## monoclinic ScInGaAlAs$_4$ (Pm), at 1 GPa
PBEsol results
V/N: 25 Å^3/atom

## AgSnSb (P3m1)
r²SCAN results
V/N: 26 Å^3/atom

## tetragonal tin dioxide (I4/m)
PBEsol results
V/N: 15 Å^3/atom
lab value: SnO2 (P42/mnm): volume = 11.91 Å³/atom (diffraction)

## Ti2SiAsTe2 (P-4m2)
optB88-vdW results
V/N: 21 Å^3/atom

## tetragonal bromine (I4/mmm)
r²SCAN+D3(BJ) results
V/N: 28 Å^3/atom
lab value: Br (Cmce): volume = 32.99 Å³/atom (170 K, diffraction)

## rhombohedral Ag$_2$In$_2$SnSb (R3m)
r²SCAN+rVV10 results
V/N: 25 Å^3/atom

## tetragonal BaCrS$_2$ (P4/nmm), (001) biaxial strain, ε = +3%
LDA results
V/N: 23 Å^3/atom

## tetragonal Mg$_5$RhZn (P4/mmm)
r²SCAN results
V/N: 20 Å^3/atom

## half-Heusler ScAuSn (F-43m)
OFR2 results
V/N: 22 Å^3/atom
lab value: volume = 22.04 Å³/atom (diffraction)

## orthorhombic K$_2$PdS$_2$ (Cmc2$_1$)
PET-OMAD-S (machine-learned potential) results
V/N: 24 Å^3/atom

## orthorhombic TaTiCo$_6$ (Pmm2)
r²SCAN results
remark: doubtful
V/N: 12 Å^3/atom

## C14H8N2Se3 (Pca21), at 4 GPa
rVV10 results
V/N: 10 Å^3/atom
lab value: C14H8N2Se3 (Pca21) at ambient pressure: volume = 12.67 Å³/atom (296 K, diffraction)

## orthorhombic RaAg$_2$SiSe$_4$ (I222)
HSE06 results
V/N: 27 Å^3/atom

## MnCo2Al (Fm-3m)
PBEsol results
V/N: 11 Å^3/atom

## rhombohedral Pt$_2$NiGe$_3$ (R3m)
PBEsol results
V/N: 17 Å^3/atom

## tetragonal RbMgCuTe$_2$ (I$\bar{4}$m2), [110] axis strained uniaxially by +1%
HSE06 results
V/N: 31 Å^3/atom